Simulation summary

According to r2SCANh, SrWON2 (space group Pna21) has a calculated lowest direct bandgap of 1.77 eV, a calculated band gap with SOC of 1.74 eV, a D_calc of 8.04 g/cc and an E_compound − E_competing phases of -23 meV/atom.
At the HSE06 hybrid DFT level, KN3H (space group P1) shows a calculated lowest direct bandgap of 3.63 eV and a D_calc of 1.55 g/cc.
According to r2SCAN meta-GGA, the Mg-Zr-Rh-Tl compound MgZrRhTl (space group F-43m) has a calculated lowest direct bandgap of 1.37 eV and a calculated band gap with SOC of 0.47 eV.
At the HSE06 hybrid DFT level, sodium aluminum germanide (NaAlGe5) (space group P1) shows a calculated lowest direct bandgap of 1.09 eV.
According to r2SCAN+U, magnesium tungsten oxide (Mg4WO5) (space group I4/m) has a calculated lowest direct bandgap of 0.99 eV.
At the HSE06 hybrid DFT level, K2CdZn2GeTe6 (space group C2/c) shows a calculated lowest direct bandgap of 1.28 eV.
According to HSE06 hybrid DFT, HfAs2S2 (space group R-3m) has a calculated lowest direct bandgap of 1.21 eV.
According to r2SCANh, AlFePrNaO6 (space group P21/m) (remark: 4f levels left out) has a calculated lowest direct bandgap of 1.67 eV.
According to HSE06 hybrid DFT, KNaLiP7 (space group Pbca) has a calculated lowest direct bandgap of 2.83 eV.
At the HSE06 hybrid DFT level, AlSiP3 (space group Pnma) shows a calculated lowest direct bandgap of 1.30 eV.
At the HSE06 hybrid DFT level, TiMg2N2F2 (space group R-3m) shows a calculated lowest direct bandgap of 2.71 eV.
At the HSEsol level, zinc platinum tin oxide (Zn2Pt2SnO8) (space group Pnnm) shows a calculated lowest direct bandgap of 2.99 eV, a D_calc of 8.94 g/cc and an E_compound − E_competing phases of 33 meV/atom.
At the HSE06+D3 level, Cu2MnTe2 (space group R-3m) shows a calculated lowest direct bandgap of 1.40 eV, a D_calc of 7.08 g/cc and an E_compound − E_competing phases of 0 meV/atom.
At the r2SCAN+U+rVV10 level, strontium nickel oxide (SrNiO3) (space group C2/m) shows a calculated lowest direct bandgap of 1.22 eV.
At the HSE06 hybrid DFT level, MgPtS3 (space group R-3) shows a calculated lowest direct bandgap of 2.26 eV.
According to r2SCAN meta-GGA, barium zinc oxide (Ba2Zn5O7) (space group Cmc21) has a calculated lowest direct bandgap of 1.70 eV.
At the HSE06 hybrid DFT level, 2H-WSeS shows a calculated lowest direct bandgap of 2.11 eV. In the lab, WSeS (alloy, P63/mmc) shows an optical gap of 1.77 eV (1 layer, micro-photoluminescence peak).
According to HSE06 hybrid DFT, SnBaGeSbAs (space group Pm) has a calculated lowest direct bandgap of 0.50 eV, a D_calc of 5.53 g/cc and an E_compound − E_competing phases of 43 meV/atom.
At the HSEsol level, Ga3AlP4 (space group Pmn21) shows a calculated lowest direct bandgap of 2.17 eV, a calculated band gap with SOC of 2.04 eV, a D_calc of 3.73 g/cc and an E_compound − E_competing phases of 10 meV/atom.
At the HSE06 hybrid DFT level, GeNbSbO6 (space group P3) shows a calculated lowest direct bandgap of 3.25 eV.
According to HSE06+D3, cesium oxide (CsO2) (space group Immm) has a calculated lowest direct bandgap of 2.48 eV and a D_calc of 3.96 g/cc. In the lab, CsO2 (I4/mmm) shows a density of 3.77 g/cm³ (292 K, pycnometry in toluene).
At the HSE06 hybrid DFT level, radium indium selenide (RaIn4Se7) (space group Pc) shows a calculated lowest direct bandgap of 2.07 eV.
At the HSE06 hybrid DFT level, CsBaAsSe4 (space group Pnma) shows a calculated lowest direct bandgap of 1.89 eV.
At the HSE06 hybrid DFT level, In2LiAsS2 (space group I-4m2) shows a calculated lowest direct bandgap of 1.55 eV, a calculated band gap with SOC of 1.48 eV, a D_calc of 4.22 g/cc and an E_compound − E_competing phases of 31 meV/atom.